DFT results

rock-salt TiC (Fm-3m)
functional: DFT (PBE)
average volume per atom: 10.2 A^3/atom
measured: volume = 10.13 Å³/atom (diffraction)